First-principles data

When MoTaC$_{2}$ (P$\bar{3}$m1) (using the MoVC$_{2}$ cell parameters) is calculated with DFT (PBEsol), the theoretical band gap is 0.00 eV.

We ran DFT (PBEsol) on InScN$_{2}$ (P$\bar{4}$m2) (using the InGaN$_{2}$ cell parameters) and found that its theoretical band gap is 1.45 eV.

When Y2O2S (P-3m1) (on the lattice of La2O2S) is calculated with GW (G0W0 from PBE), the theoretical band gap is 3.97 eV. In experiments on unstrained Y2O2S (P-3m1), the band gap is 4.7 eV.

We ran hybrid DFT (HSE06) on LiZnP (F-43m) and found that its theoretical band gap is 1.87 eV. Experimentally, LiZnP (F-43m) has a band gap of 2.04 eV (optical measurement at room temperature).